formula  symmetry  expt.  theory  remark  result
Cd3SSe2  I-4m2  -  PBE  -  GH 15.72 GPa; Young's modulus (Voigt–Reuss–Hill average) 42.50 GPa; C11 74.02 GPa; C12 28.23 GPa; C13 41.75 GPa
In3N2Sb  Imm2  -  MACE-MPA-0 (machine-learned potential)  -  GH 23.29 GPa; Young's modulus (Voigt–Reuss–Hill average) 63.64 GPa; ν_VRH 0.366; longitudinal sound velocity vl (polycrystalline) 4.074 km/s; isotropic aggregate VS 1.873 km/s; Debye temperature derived from elastic moduli 229.2 K
IrCo2Ni  R-3m  -  PET-OMat-S (machine-learned potential)  not the ground state  GH 115.5 GPa; Young's modulus (Voigt–Reuss–Hill average) 291.3 GPa; C11 408.5 GPa; C12 130.8 GPa; C13 94.73 GPa; C33 375.0 GPa
zinc-blende ZnS  F-43m  shear modulus 30.9 GPa (isotropic average of measured elastic constants), Young's modulus 75 GPa (zincblende), C11 104 GPa (cubic, single crystal), C12 65.3 GPa (single crystal, 300 K), C44 46.13 GPa (β, single crystal)  PBEsol  -  GH 34.67 GPa; Young's modulus (Voigt–Reuss–Hill average) 90.77 GPa; C11 107.3 GPa; C12 65.23 GPa; C44 48.42 GPa